DFT results

AgTiO(AsO4) (Pna21), (100) surface; r²SCAN+rVV10; E_surf 0.91 J m⁻²
NaBaCu2Sb2 (P-3m1), spin-orbit: if heavy; the bands' velocities (r²SCAN, with PBEsol's spin-orbit correction); r2SCAN plasma energy including any spin-orbit correction 3.46 eV
Zr4N4SCl2 (R-3m); r²SCAN+D4; net magnetic moment μ 0.00 μB/atom
LiTiIrSn (F-43m); DD-r²SCANH with spin-orbit coupling; DD-r2SCANH minimum direct gap minus fundamental gap 0.50 eV
chalcopyrite CuAlS2; r²SCAN; mean atomic volume 18.3 Å^3/atom; vs experimental value: volume = 18.57 Å³/atom (diffraction)
Y2Mn3Fe (R-3m), double counting: fixed, bands: r2scan, kelvin: 600, wavelength: 5000; r²SCAN+DMFT at 600 K with a fixed double counting; paramagnetic gap from the DMFT optics calculation 0.0 eV; 5000 nm optical reflectivity within DMFT 83 %; absorption coefficient at a wavelength of 5000 nm from dynamical mean-field theory 26.4 per μm; ratio of DMFT to DFT optical spectral weight up to 0.5 eV 90 %; DMFT solar absorptance of a flat surface 38 %; visible light transmittance of a 10 nm metal film (DMFT) 23 %
Na2N (I4/mmm); r²SCAN+rVV10; net magnetic moment μ 0.00 μB/atom
Nd3WCr2B12 (Cmmm); r²SCAN (remark: 4f moments left out); net magnetic moment μ 0.00 μB/atom
Ca2PtO4 (Pbam), temperature: 300; Boltzmann equation in the hybrid HSE06; average κL at room temperature (HSE06, BTE) 16.10 W/m-K; smallest eigenvalue of the HSE06 κl tensor at room temperature 7.34 W/m-K; maximum-to-minimum directional phonon thermal conductivity ratio at room temperature from HSE06 4.1; HSE06 average phonon linewidth-to-frequency ratio at room temperature 1.2 %; fractional contribution of the wave-like channel to κph at room temperature (BTE, HSE06 force constants) 1.99 %
ZnGaAlGeAs4 (I-4); r²SCAN; formation energy -0.37 eV atom⁻¹
YAlTeO6(10-12) surface (P-31c); r²SCAN; ionisation energy 6.61 eV
Mg19Zn8N18 (I4/mmm); r²SCAN; rigidity modulus 31 GPa; elastic modulus (E) 83 GPa
KTiPtAuSb2 (R3m); r²SCAN; density 7.71 g/cm³; cohesive energy 3.86 eV atom⁻¹; D(EF) 0.375 per eV per atom
K3TeSe2Cl (Amm2); r²SCAN; ε_elec from r2SCAN 3.66
RhSnSbO6 (Cmmm); r²SCAN; a-axis lattice thermal conductivity at room temperature (r2SCAN, phonon BTE) 27.09 W/m-K; lattice contribution to the thermal conductivity along b at room temperature (Boltzmann transport, r2SCAN meta-GGA) 33.81 W/m-K; r2SCAN BTE lattice thermal conductivity along c at room temperature 43.21 W/m-K; thermal-conductivity-weighted median phonon mean free path at room temperature from r2SCAN BTE calculations 91.5 nm; average lattice thermal conductivity κL at room temperature without isotope scattering (Boltzmann transport equation, r2SCAN) 35.66 W/m-K; 4-phonon to total scattering rate ratio for heat-carrying modes (phonon BTE, r2SCAN, 300 K) 5.9 %
Cu4SiS5 (I-4); r²SCAN; lowest principal plasma energy 2.55 eV; middle principal plasma frequency normalised by the highest 0.90; solar absorption efficiency of a flat surface 64 %; daylight transmittance at a film thickness of 10 nm 89 %; −Re(ε)/Im(ε) at a wavelength of 633 nm 0.00; 633 nm reflectivity 4 %
NaMgBi (P4/nmm), temperature: 900, bands: hse06, carriers: holes, doping: 19; strained cells' stresses (r²SCAN+rVV10); longitudinal modulus CL as entered in AMSET 49 GPa
HgZn2Se3 (Imm2); r²SCAN; mean atomic volume 24.8 Å^3/atom
ScInS2 (P63/mmc); a photodiode's simulation (drift-diffusion, with HSE06's gap and carriers and r²SCAN's spectrum) (remark: for evenly absorbed light, since the calculation absorbs none); saturation current density J_sat 10567.8 A/cm²
Mg5V6O10F2(201) surface (P4/mmm); r²SCAN+U (remark: may be polar); E_surf 1.33 J m⁻²
GaAlO3 (R-3); DD-RSH-CAM with spin-orbit coupling; theoretical difference between the lowest direct and fundamental band gaps (E_dir − Eg) in DD-RSH-CAM 0.09 eV
PdAgAu(311) surface (Cmmm); r²SCAN; E_surf 1.11 J m⁻²
PbNd3Sn3TaO14 (P21); HSE (remark: 4f levels left out); theoretical minimum direct band gap 4.08 eV
Be3Hf2O7 (P-421m); r²SCAN; formation energy -3.26 eV atom⁻¹
Bi2Nb3Te5 (P1); r²SCAN+rVV10; formation energy -0.26 eV atom⁻¹
Ti(10-14) surface (R-3m); r²SCAN+D4; E_surf 2.13 J m⁻²; vs experimental value: Ti (phase not stated): mean surface energy = 1.69 J/m² (solid-vapor, at the melting point)
CaGe(BF4)Cl3 (R-3); r²SCAN+rVV10; net magnetic moment μ 0.00 μB/atom
HfSnO4 (P21/c); Boltzmann equation in the hybrid HSE06; fractional contribution of the wave-like channel to κph at room temperature (BTE, HSE06 force constants) 3.67 %; ratio of maximum to minimum directional lattice thermal conductivity at room temperature from the Boltzmann transport equation with HSE06 1.28; smallest eigenvalue of the HSE06 κl tensor at room temperature 10.5 W/m-K; avg. phonon linewidth/frequency (300 K, BTE, HSE06) 1.09 %; average κL at room temperature (HSE06, BTE) 11.99 W/m-K
Sr2OCl2 (Ibam); r²SCAN; energy separation to the next conduction band at the CBM 1.64 eV; closest approach in energy of the top valence band to the next lower band around the VBM 0.22 eV; hole effective mass in the lightest direction 1.70 mₑ; magnitude of the exchange splitting of the valence band edge 0.00 eV; energy separation between the highest and second-highest valence bands at the VBM k-point 0.39 eV
Ba3WO6 (I4/m); r²SCAN+U; mean atomic volume 16.6 Å^3/atom
TaC (P63/mmc); r²SCAN; rigidity modulus 223 GPa; elastic modulus (E) 547 GPa; vs experimental value: TaC (B1, Fm-3m): shear modulus = 220 GPa (300 K); TaC (Fm-3m): Young's modulus = 560 GPa
Cs2K4Pd3C6 (C2/m); r²SCAN; net magnetic moment μ 0.00 μB/atom